DFT results

## WSSe (space group P3m1), (0001) biaxial strain, ε = +1.6%
GFN1-xTB (tight binding) results
mean electron mass: 0.65 m_e

## NbWSe4 (space group P-6m2), biaxially strained by -3.6% in the (0001) plane, cell otherwise fixed
DFT (PBEsol) results
computed band gap: 0.00 eV

## SnSi4C5 (space group P3m1)
DFT (PBE) results
volume: 11.6 Å³/atom

## VWSi4 (space group C2/m)
DFT-LDA results
density of states within about 0.2 eV of the Fermi level: 0.331 states/eV per atom

## Ta2Sn (space group P63/mmc), lattice parameters set to Ta2Ga values
DFT (PBE) results
mean distance to the nearest neighbour: 2.701 Å
mean distance from the Sn site to its 11 nearest neighbours: 2.871 Å

## BaHfSb2 (space group I4/mmm)
PET-OMat-S (machine-learned potential) results
energy of formation: -0.60 eV/atom

## SnO2 (tin(IV) oxide) (space group Fd-3m)
PBEsol+D3(BJ) results
computed band gap: 1.74 eV
expt.: SnO2 (phase not stated): band gap 3.6 eV (macroscopic bulk)

## TiMoSi4 (space group Amm2), +1.2% biaxial strain in the (100) plane
SevenNet-l3i5 (machine-learned potential) results
volume: 14.4 Å³/atom

## ZrCu (space group Pm-3m), +1.5% biaxial strain in the (001) plane
CHGNet 0.3.0 (machine-learned potential) results
energy relative to the unstrained cell: 1.554 meV/atom
mean in-plane stress, positive in tension: 0.920 GPa

## Si2CGe (space group P-4m2)
MS2 results
density of states at the Fermi level: 0.102 states/eV per atom

## WMo3Se3Te5 (space group P3m1)
vdW-DF-C09 results
mean electron mass: 0.70 m_e

## Hf3TiO8 (space group Pmmm)
DFT (PBEsol) results
volume: 10.2 Å³/atom

## Al2PSb (space group P-4m2)
DFT (PBE) results
density: 3.406 g/cm³
mean distance to the nearest neighbour: 2.494 Å
lattice constant a: 4.142 Å
lattice constant c: 5.872 Å
mean distance from the Al site to its 4 nearest neighbours: 2.542 Å

## CdMgSSe (space group P3m1)
PBEsol0 results
computed band gap: 2.72 eV

## HgZn5Te6 (space group Cm), -2% biaxial strain in the (100) plane
HSE06@PBE results
computed band gap: 1.68 eV

## CuAlCl4 (space group P2/m), -1.2% uniaxial strain along [100]
r2SCAN meta-GGA results
computed smallest direct gap: 2.352 eV
expt.: unstrained CuAlCl4 (P-42c): optical gap 4.3 eV (powder, diffuse reflectance edge)